First-principles data

Task: estimate the B1WC result for CsKAsH (space group P3m1) (on the lattice of CsKPH).
Answer: computed smallest direct gap 2.111 eV

Q: What does HSE give for Ca2CdZnSe2S2 (space group C2)?
A: The bulk modulus B_0 is 46 GPa.

Q: What does HSE give for Ca7MgSi4 (space group P-43m)?
A: The volume per atom is 29.5 Å³ per atom.

Q: What does LDA give for HfCr2 (space group Fd-3m)?
A: The volume per atom is 13.9 Å³ per atom.

Task: estimate the HSE result for zinc cyanamide (space group I-42d) (pressurized to 2 GPa).
Answer: volume per atom 13.0 Å³ per atom
In experiments on ZnCN2 (I-42d) at ambient pressure, the volume is 13.16 Å³/atom (293 K, diffraction).

Task: estimate the optPBE-vdW result for BaCaIr2Ge6 (space group Amm2).
Answer: volume per atom 21.1 Å³ per atom

Q: What does GLLB-SC give for GaAlSb2 (space group P3m1) (-1% axial strain in the [0001] direction)?
A: The computed E_gap is 0.43 eV.

Q: What does GGA-PBEsol give for nickel disilicide (space group Fm-3m) (+1% (001) biaxial strain)?
A: The volume per atom is 13.1 Å³ per atom.
Experiment gives unstrained NiSi2 (Fm-3m) a volume of 13.17 Å³/atom (diffraction).

Task: estimate the r²SCAN+rVV10 result for CdSnS2 (space group Amm2) (remark: without LO-TO splitting).
Answer: maximum zone-center phonon frequency (no LO-TO splitting) 219 cm^-1

Q: What does r²SCAN+rVV10 give for La2SnPbO2 (space group P4mm)?
A: The volume per atom is 23.5 Å³ per atom.

Task: estimate the r²SCAN result for TaTiN2 (space group Cmc2_1).
Answer: volume per atom 10.2 Å³ per atom

Q: What does PBEsol on HSE06 bands + spin-orbit coupling give for silicon carbide (space group P-6m2)?
A: The electron mobility averaged over all directions at 300 K is 219.8 cm2/V·s, the in-plane (basal) electron mobility at 300 K is 287.9 cm2/V·s, the electron mobility μ_e in the c direction at 300 K is 83.39 cm2/V·s, the electron mobility along the stress direction at 300 K is 83.39 cm2/V·s, the mean electron mobility transverse to the applied stress at 300 K is 287.9 cm2/V·s and the hole mobility μ_h at 300 K (averaged over directions) is 58.13 cm2/V·s.
In the lab, SiC (4-layer polytype, P63mc) shows a hole mobility of 120 cm²/(V s) (300 K, handbook's upper value for pure samples). In the lab, SiC (4H, P63mc) shows an electron mobility of 1000 cm²/(V s) (298 K, undoped), an electron mobility of 1000 cm²/(V s) (in the basal plane) and an electron mobility of 0.1 m²/(V s) (along c).

Task: estimate the rVV10 result for Ge2Bi2S5 (space group P-3m1).
Answer: lowest optical phonon frequency at Γ (imaginary shown as negative) -88.54 cm^-1

Task: estimate the vdW-DF-C09 result for KCaI2Br (space group Cmcm).
Answer: orientationally averaged effective hole mass (harmonic average) 0.956 m_0, max. Γ phonon freq. (computed cell) 211.3 cm^-1 and E_mix (ref. KCaBr3 and KCaI3, both Cmcm) -3.182 meV atom⁻¹

Task: estimate the MGGAC result for AgAl2O3Cl (space group Cm).
Answer: CBM effective mass 0.42 m_0

Task: estimate the GGA-PBEsol result for Al3PSb2 (space group P3m1).
Answer: lowest optical phonon frequency at Γ (imaginary shown as negative) 44.87 cm^-1

Q: What does r²SCAN give for SnTi3C2Ge2 (space group Pmm2) (remark: doubtful: it relaxed to a cell whose proportions differ from the given one's by over 8%)?
A: The formation energy per atom is 0.10 eV atom⁻¹.

Q: What does HSE give for Mg6La4CdAg (space group Fmm2)?
A: The volume per atom is 27.8 Å³ per atom.

Q: What does GGA-PBEsol give for KRb3Zn2Se4 (space group Cm)?
A: The computed E_gap is 2.10 eV.

Task: estimate the r²SCAN result for Zn5Se4Te (space group I-4m2) (+1% (100) biaxial strain).
Answer: lowest optical phonon frequency at Γ (imaginary shown as negative) 48.39 cm^-1

Q: What does MACE-MPA-0 (machine-learned potential) give for B20 CoSi (space group P213) (-1.5% uniaxial strain along [111])?
A: The total energy per atom referenced to zero strain is 2.724 meV atom⁻¹ and the tension-positive uniaxial stress is -5.464 GPa.

Q: What does r²SCAN give for CaBi2TiO6 (space group R3)?
A: The static dielectric constant κ is 34.9.

Q: What does AM05+SOC give for Hf2C (space group P4_2/mnm)?
A: The D(E) averaged from about 0.2 eV below to about 0.2 eV above E_F is 0.591 states/eV per atom.

Task: estimate the GGA-PBEsol result for CdAlPS (space group R3m).
Answer: static dielectric constant κ 10.1

Task: estimate the HSE result for Al2AsBi (space group I-42d) (lattice parameters set to Ga2AsBi values).
Answer: computed E_gap 1.35 eV

Task: estimate the r²SCAN+rVV10 result for Hg3Mn3Se4Te2 (space group P3m1) (remark: not the ground state).
Answer: D(E) averaged from about 0.4 eV below to about 0.4 eV above E_F 0.049 states/eV per atom, degree of spin polarisation around E_F 57.07 % and highest spin magnetic moment among all atomic sites 4.511 Bohr magnetons

Q: What does HSEsol give for Ca2SF2 (space group P-3m1) (+4.5% shear strain between [0001] and [1-100])?
A: The lowest optical phonon frequency at Γ (imaginary shown as negative) is 151.5 cm^-1.

Task: estimate the r²SCAN+rVV10 result for La2Ni (space group I4/mcm).
Answer: D(E) averaged from about 0.2 eV below to about 0.2 eV above E_F 1.026 states/eV per atom

Task: estimate the PET-OMat-S (machine-learned potential) result for Ti6AuAs2 (space group P-62m).
Answer: bulk modulus B_0 133 GPa

Q: What does r²SCAN give for Sc4AgAl3 (space group Pmmm)?
A: The volume per atom is 19.5 Å³ per atom.

Task: estimate the BEEF-vdW result for Zn3STe2 (space group Imm2) (remark: doubtful).
Answer: orientationally averaged effective hole mass (harmonic average) 0.212 m_0

Task: estimate the r²SCAN+SOC result for CsNa2SbSe2S2 (space group Fmm2).
Answer: volume per atom 31.5 Å³ per atom